Simulation summary

Crystal, Symmetry, System, experiment, Method, Remark, Theoretical band-gap energy [eV]
BeCuP, "P6₃mc, hexagonal", -, -, r2SCAN, doubtful: the gap is so narrow that the bands may be crossed or inverted, 0.0
Ba₂TiSnO₆, "Fm3̄m, cubic", under 1.5 GPa pressure, -, HSE06, -, 4.6
CoPt₈, "I4/mmm, tetragonal", -, -, TM, -, 0.0
MnTe, "Cmc2₁, orthorhombic", "biaxial ε∥ = -1.2%, (100) plane", "unstrained MnTe (NiAs type, P63/mmc): optical gap 1.3 eV (bulk, p-d transition)", DD-RSH-CAM, -, 3.1
ordered GeSe₀.₇₅S₀.₂₅, "Pm, monoclinic", -, "GeSe0.75S0.25 (alloy, Pnma): band gap 1.27 eV (nanostructure, diffuse reflectance)", r2SCAN+rVV10, -, 1.1
Mg₂AlNbO₆, "I4/m, tetragonal", -, -, mTASK, -, 4.6
MgY₄Se₇, "Cm, monoclinic", +3% [010] uniaxial strain, -, HSE06, -, 1.5
In4AlN5, Imm2, +2.4% uniaxial strain along [010], -, HSE06, -, 1.0
BiTe, Fm-3m, on the lattice of InTe, -, r2SCAN+SOC, -, 0.0
Ca₃Pt₄Zn, "I4/mmm, tetragonal", -, -, HSE12s, -, 0.0
ordered Mg₀.₅Hg₀.₅S, "C2/m, monoclinic", -, -, r2SCAN, -, 2.0
white tin (Sn), -, +1% [100] uniaxial strain, "unstrained Sn (I41/amd): band gap 0 eV (a metal, no gap)", HSE06, -, 0.0
MnZn₃O₄, "P4̄3m, cubic", -, -, HSE06, doubtful, 1.4
SrCaSn₃O₈, "Cm, monoclinic", -, -, B3LYP, -, 4.3
ZrCoNiGa, "Imm2, orthorhombic", -, -, TM, -, 0.0
TaIr₂B₄, "Immm, orthorhombic", -, -, WC, -, 0.0
Hf₃S₃Se₂Te, "P3m1, trigonal", "biaxial ε∥ = +1.5%, (0001) plane", -, rVV10, -, 0.0
BeZnTe₂, "P4̄m2, tetragonal", -, -, PBEsol, -, 1.6
In4AlSb5, I-4, -, -, evGW0@r2SCAN, -, 0.7
Sc₂YAl₂N₅, "R3m, rhombohedral", -, -, optB86b-vdW, -, 0.2
ordered GeS₀.₅Se₀.₂₅Te₀.₂₅, "Cm, monoclinic", -, -, HSE06, -, 0.5
TiRh4Zn2Ga, P4/mmm, -, -, HSE06, -, 0.0
TaCr2SiC4, P3m1, at 4.5 GPa, -, HSE06, -, 0.0
Rb2AsOF5, I4mm, +1% biaxial strain in the (110) plane, -, vdW-DF2, -, 2.4